Hf4S3Se5 [Pm]; DFT (LDA); computed largest E_g near the Fermi energy: 0.416 eV; computed occupied-unoccupied gap: 0.416 eV
tetragonal AgInS2; DD-RSH-CAM; computed largest E_g near the Fermi energy: 1.858 eV; computed occupied-unoccupied gap: 1.858 eV; vs expt.: band gap = 1.87 eV (tetragonal chalcopyrite)
HfZrS2Te2, neutral Te vacancy (next to 2 Hf and 1 Zr) in a sheet, 36-atom cell; DFT-HSE06; computed largest E_g near the Fermi energy: 0.837 eV
O3SiZn ilmenite, Sn at the Si position, 12.5% Sn substitution; DD-r2SCANH; computed largest E_g near the Fermi energy: 6.862 eV; computed occupied-unoccupied gap: 6.862 eV
Cd4Hg2Se5Te [P3m1], Zn at the Cd position (site 4 of 4), 1 out of 16; r2SCAN0; computed largest E_g near the Fermi energy: 1.239 eV; computed occupied-unoccupied gap: 1.239 eV
Al2As7Ga2In3 [I-4m2], neutral antisite Al on the Ga sublattice, 28-atom supercell; DFT-HSE06; computed largest E_g near the Fermi energy: 1.264 eV; computed occupied-unoccupied gap: 1.264 eV
α-cristobalite O2Si [P41212], neutral O vacancy defect, 24-atom supercell; GW (G0W0 from r2SCAN); computed largest E_g near the Fermi energy: 8.521 eV; computed occupied-unoccupied gap: 8.521 eV; vs expt.: O2Si (P3221): optical gap = 8.5 eV (the onset of absorption, not the exciton's peak, at 80 K, by optical absorption, on a single crystal)
LaIn2BiSe4 [P2/m]; CAM-B3LYP (remark: doubtful: differences from other cells or methods may come from unequal k-meshes, smearings or other settings); computed largest E_g near the Fermi energy: 2.779 eV; computed occupied-unoccupied gap: 2.779 eV
C5GeSi4Sn2 [P2], neutral antisite C on the Ge sublattice, 48-atom supercell; DFT-PBEsol; computed largest E_g near the Fermi energy: 0.540 eV; computed occupied-unoccupied gap: 0.540 eV
Al5As8Ga3 [Pmm2]; vdW-DF2; computed largest E_g near the Fermi energy: 1.110 eV; computed occupied-unoccupied gap: 1.110 eV
Ag4CdGe2S7 [Cc], Br at the S position (site 6 of 7), 1 out of 14; DFT-r2SCAN; computed largest E_g near the Fermi energy: 0.355 eV; computed occupied-unoccupied gap: 0.355 eV
Al3B5N5P3 [Cm], neutral B interstitial, 32-atom supercell; r2SCAN-L; computed largest E_g near the Fermi energy: 1.375 eV; computed occupied-unoccupied gap: 0.000 eV